{"formula": "Ru7Pt intermetallic", "sg": "Fmm2", "case": "ε_[010] = -2%, uniaxial", "xc": "r²SCAN", "volume [Å³/atom]": 13.6}
{"formula": "CsCl-type cobalt monosilicide", "case": "ε_[111] = +1%, uniaxial", "xc": "PET-OMat-S (machine-learned potential)", "volume [Å³/atom]": 10.8}
{"formula": "gold scandium indium sulfide (Au2ScInS4)", "sg": "P222_1", "xc": "MGGAC", "calculated band gap [eV]": 1.47}
{"formula": "zirconium oxide (ZrO5)", "sg": "Cmcm", "xc": "rev-vdW-DF2", "density of states within about 0.4 eV of the Fermi level [states/eV per atom]": 0.781}
{"formula": "cyclooctasulfur oxide", "sg": "Pca2_1", "xc": "r2SCAN+D3(BJ)", "lattice constant a [Å]": 13.17, "lattice constant b [Å]": 7.995, "lattice constant c [Å]": 7.912, "density [g/cm³]": 2.173, "mean distance to the nearest neighbour [Å]": 1.892, "shortest distance from S to its first shell of neighbours [Å]": 1.478, "measured": "a = 13.197, b = 7.973, c = 8.096 Å (diffraction, on the paper's own axes), density 2.13 g/cm³"}
{"formula": "niobium tungsten molybdenum sulfide (NbW2MoS8)", "sg": "Pmm2", "case": "+2.4% [001]/[100] shear strain", "xc": "r2SCAN+D3(BJ)", "density of states within about 0.4 eV of the Fermi level [states/eV per atom]": 0.265, "energy relative to the unstrained cell [meV/atom]": 2.796, "shear stress [GPa]": 2.068}
{"formula": "Ir3Co2 intermetallic", "sg": "I4/mmm", "xc": "PET-OMat-S (machine-learned potential)", "formation energy [eV/atom]": 0.03}
{"formula": "magnesium niobium oxide (MgNb2O5)", "sg": "Cmcm", "xc": "GGA-PBEsol", "volume [Å³/atom]": 12.3}